r²SCAN gives Sc$_2$Mg$_2$Zr [I4/mmm, no. 139] a net spin moment of 0.00 μB/atom.
r²SCAN gives gadolinium indate [P6$_3$/mmc, no. 194] a net spin moment of 0.00 μB/atom.
r²SCAN+rVV10 predicts that ZnIn$_2$TeS$_3$ [P3m1, no. 156] (orbitals: In S Te Zn) has a Zn s-orbital weight at E$_F$ in the free-standing layer of 0.00 % and a Zn d-orbital character of the states at E$_F$ in the freestanding monolayer of 1 %.
As measured, InSbSe3 (Pnma) has a band gap of 0.92 eV (optical measurement). As measured, InSbSe3 (α, orthorhombic) has a density of 6.11 g/cm³ (calculated from lattice parameters). HSE06+D3 gives InSbSe3 [Pnma] a calculated minimum direct band gap of 1.69 eV, a calculated energy gap including spin-orbit interaction of 1.42 eV, a density of 6.16 g/cm3 and a ΔE vs. competing phases of -12 meV per atom.
r²SCAN gives Cr$_3$MnGa$_2$ [P4mm, no. 99] an average volume per atom of 13.9 Å3/atom.
r²SCAN predicts that Hf$_2$TiCo$_2$Si$_3$ [Cmcm, no. 63] has a shear modulus of 109 GPa and a modulus of elasticity in tension of 270 GPa.
r²SCAN predicts that CsCl-type uranium monoantimonide has a shear modulus of 31 GPa and a modulus of elasticity in tension of 83 GPa.
r²SCAN gives Zr$_4$FeN$_2$ [Cmcm, no. 63] a net spin moment of 0.00 μB/atom.